{"compound": "VMnPb2O6", "space_group": "Pmm2", "method": "RPBE", "remark": "doubtful: it includes the strain energy of another functional's geometry", "formation energy from the elements [eV atom⁻¹]": -1.59}
{"compound": "NiPt5Co10", "space_group": "Pm", "method": "PET-OMat-S (machine-learned potential)", "frequency of the lowest Γ-point optical mode (negative values denote imaginary frequencies) [1/cm]": 74.11}
{"compound": "magnesium germanium nitride", "space_group": "P3m1", "system": "-1.5% uniaxial strain along [0001]", "experimental value": "unstrained MgGeN2 (Pna21): density 4.41 g/cm³ (X-ray density, X-ray powder diffraction)", "method": "r2SCAN", "lattice parameter a [Å]": 3.218, "cell parameter along the c axis [Å]": 5.273, "calculated density [g/cc]": 4.388, "average nearest-neighbor distance ⟨dNN⟩ [Å]": 1.870, "shortest Mg–X distance (X in the first shell) [Å]": 1.979, "distance from magnesium to the furthest atom in its first coordination sphere [Å]": 2.118}
{"compound": "fluorite-type cobalt disilicide", "space_group": "Fm-3m", "experimental value": "volume 12.87 Å³/atom (diffraction)", "method": "r2SCAN", "average volume per atom [Å³ per atom]": 12.5}
{"compound": "natrite (soda ash)", "system": "+3% uniaxial strain along [001]", "method": "HSE06@PBE", "calculated lowest direct bandgap [eV]": 5.816}
{"compound": "NiFe4", "space_group": "R-3m", "method": "PBE", "highest spin moment of any atom [Bohr magnetons]": 2.588}
{"compound": "orthorhombic calcium chloride", "space_group": "Pnnm", "system": "+1% biaxial strain in the (100) plane", "experimental value": "unstrained CaCl2 (Pnnm): band gap 10.5 eV (single crystal, XPS and quantum yield)", "method": "MS2", "calculated energy gap [eV]": 6.18}
{"compound": "Zn2Pb2S3Te", "space_group": "P3m1", "method": "LAK", "calculated lowest direct bandgap [eV]": 1.842}
{"compound": "ZnMgSi2O6", "space_group": "R3", "method": "rigid-ion Morse (force field)", "frequency of the lowest Γ-point optical mode (negative values denote imaginary frequencies) [1/cm]": 172.6}
{"compound": "AlGaAs2", "space_group": "C222", "method": "PBE", "distance from arsenic to the furthest atom in its first coordination sphere [Å]": 2.499}
{"compound": "Ni3PdGe4", "space_group": "P21/m", "method": "r2SCAN", "density of states within about 0.4 eV of the Fermi energy [states/eV per atom]": 0.315}
{"compound": "Sn3N4", "space_group": "I-43d", "method": "PBEsol+D3", "me* [m_e]": 0.15}
{"compound": "Sr2OI2", "space_group": "Cmmm", "method": "SCAN", "remark": "doubtful: it includes the strain energy of another functional's geometry", "formation energy from the elements [eV atom⁻¹]": -2.27}
{"compound": "GaCd2CuS4", "space_group": "I-42m", "system": "-3.6% biaxial strain in the (100) plane", "method": "r2SCAN", "remark": "without LO-TO splitting", "highest-frequency Γ mode without LO–TO splitting [1/cm]": 341}
{"compound": "Ga2YN3", "space_group": "P-3m1", "method": "PBE", "calculated energy gap [eV]": 1.14}
{"compound": "NiFe7", "space_group": "P-6m2", "system": "-2% uniaxial strain along [0001]", "method": "EAM (force field)", "strain-induced change in total energy [meV atom⁻¹]": 1.313, "uniaxial normal stress (compression negative) [GPa]": -1.908}